compound	symmetry	system	theory	remark	result	expt.
Ta3PbC	Cmcm	-	SOGGA11	-	formation energy from the elements -0.30 eV atom⁻¹	-
Ti₃La₄O₁₂	R-3, No. 148	-	DFT (r2SCAN)	-	lattice parameter a 5.565 Å; lattice constant c 26.20 Å; mass per unit volume 6.317 g/cc; average nearest-neighbor distance ⟨d_NN⟩ 2.024 Å; d_min(Ti–first shell) 1.870 Å; maximum first-shell Ti–neighbour separation r_max 2.097 Å	a = 5.551, c = 26.178 Å (12R)
MoFeCa₂O₆	I4/m, No. 87	on the lattice of Sr2FeMoO6	DFT-PBEsol	-	net magnetization 0.40 μB/atom	unstrained MoFeCa2O6 (monoclinic double perovskite, P21/c): saturation moment per atom = 0.37 μB (ceramic, SQUID magnetometry)
Sn₄Ni₂Pt	R-3m, No. 166	-	DFT (r2SCAN)	-	near-Fermi-level density of states (DOS, window half-width ≈ 0.2 eV) 0.324 states/eV per atom	-
Al₂AgLiSe₄	I-42m, No. 121	-	TASK	-	electron band mass 0.27 m_0	-
Ni₄YLaSi₄	Cmmm, No. 65	-	DFT-PBEsol	-	atomic volume 15.2 Å3/atom	-
GaNiSc₂O₆	R3, No. 146	-	HSE12s	-	theoretical band gap 0.00 eV	-
Ge2AlTaO6	R-3	R-3 order with 0% unlike pairs	rev-vdW-DF2	-	energy relative to the R3 ordering 132.0 meV per atom	-
Ti4S6TeSe	P1	-	r2SCAN+D3(BJ)	doubtful	electron band mass 2.35 m_0	-
Ti2Nb5	C2/m	-	MACE-MPA-0 (machine-learned potential)	-	Voigt–Reuss–Hill shear modulus 15.82 GPa; Hill Young's modulus E_H 45.52 GPa; Poisson's ratio ν_H in the Hill approximation 0.438; polycrystalline P-wave velocity 4.426 km/s; S-wave velocity of the polycrystalline material 1.466 km/s; elastic Debye temperature θ_D 189.3 K	-
W₂P₃	C2/m, No. 12	-	PET-OMat-S (machine-learned potential)	-	lowest zone-center optical phonon frequency (negative if imaginary) 112.1 cm-1	-
AuS2Cl	C2221	-1% uniaxial strain along [100]	rev-vdW-DF2	-	median energy of optical excitations 2.195 eV; energy relative to the unstrained structure 0.829 meV per atom; uniaxial stress (+ tensile, − compressive) -1.014 GPa	-
HgPb₄Te₅	I4/mmm, No. 139	-	PET-MAD-S 1.6 (machine-learned potential)	-	formation energy from the elements -0.42 eV atom⁻¹	-
Al₃Co₃MoW	Pmm2, No. 25	-	DFT-PBEsol	doubtful: it relaxed to a cell whose proportions differ from the given one's by over 8%	formation energy from the elements -0.10 eV atom⁻¹	-
HgTlF₃	Pm-3m, No. 221	-	DFT (r2SCAN)	-	median energy of optical excitations 7.538 eV	-
Zn₂MgCl₆	C2/m, No. 12	-0.75% biaxial strain in the (001) plane	rVV10	doubtful	harmonic average of the effective mass of holes over crystal directions 1.478 m_0	-
CuCo₃Ta₂	R-3m, No. 166	-	DFT-PBEsol	without LO-TO splitting	top zone-centre optical mode 397 cm-1	-
AlGa₃As₃Sb	R3m, No. 160	-1.2% biaxial strain in the (0001) plane	DFT-PBEsol	-	theoretical band gap 0.00 eV	-
Zn₆Zr₃HfSc₂	I4mm, No. 107	-	DFT (r2SCAN)	-	atomic volume 18.2 Å3/atom	-
InRbAsH	P6₃mc, No. 186	-	MACE-MPA-0+D3(BJ) (machine-learned potential)	without LO-TO splitting	top zone-centre optical mode 1357 cm-1	-
Co₂CrMgB₄	Pmmm, No. 47	-	DFT (r2SCAN)	doubtful: it includes the strain energy of another functional's geometry	formation energy from the elements -0.22 eV atom⁻¹	-
Ca₂N₂Cl	C2/c, No. 15	-	PET-MAD-S 1.6 (machine-learned potential)	-	Voigt–Reuss–Hill shear modulus 28.62 GPa; Hill Young's modulus E_H 72.16 GPa; Poisson's ratio ν_H in the Hill approximation 0.261; polycrystalline P-wave velocity 5.622 km/s; S-wave velocity of the polycrystalline material 3.199 km/s; elastic Debye temperature θ_D 411.3 K	-
Sc2GeTe	P-3m1	-	hybrid DFT (HSE06)	doubtful: it includes the strain energy of another functional's geometry	energy relative to the P63/mmc ordering 178.0 meV per atom	-
InGeTe₃	P-31m, No. 162	+1% biaxial strain in the (0001) plane	hybrid DFT (HSE06)	-	theoretical minimum vertical band gap 1.130 eV	-
GaMgCuIr	I-4m2, No. 119	-	DFT (r2SCAN)	-	mass per unit volume 10.36 g/cc; average nearest-neighbor distance ⟨d_NN⟩ 2.658 Å; lattice parameter a 4.007 Å; lattice constant c 6.984 Å; average Mg-site bond length (12 nearest neighbors) 2.716 Å	-
Ga₂Al₄FeSc₂	I4/mmm, No. 139	-	DFT (r2SCAN)	-	near-Fermi-level density of states (DOS, window half-width ≈ 0.2 eV) 0.470 states/eV per atom; Voigt–Reuss–Hill shear modulus 55.54 GPa; Hill Young's modulus E_H 139.4 GPa; single-crystal elastic constant C11 174.1 GPa; single-crystal elastic constant C12 52.86 GPa; single-crystal elastic constant C13 52.91 GPa	-
AlAuS₂	R3m, No. 160	-	DFT (r2SCAN)	-	atomic volume 18.3 Å3/atom	-
Sn3Ge	I-42d	on the lattice of Sn3Pb	DFT-PBEsol	-	theoretical band gap 0.00 eV	-
In₂NSb	P3m1, No. 156	-	DFT (r2SCAN)	-	lattice parameter a 3.496 Å; lattice constant c 17.01 Å; mass per unit volume 6.740 g/cc; average nearest-neighbor distance ⟨d_NN⟩ 2.492 Å	-
W3MoMn8	P3m1	-	DFT (r2SCAN)	-	atomic volume 12.1 Å3/atom	-
Al₃Ga₂NiZr₃	P-62m, No. 189	-	DFT-PBEsol	-	near-Fermi-level density of states (DOS, window half-width ≈ 0.2 eV) 0.743 states/eV per atom	-
C₁₄H₂₆NiO₆	P-1, No. 2	-	hybrid DFT (HSE06)	-	net magnetization 0.04 μB/atom	-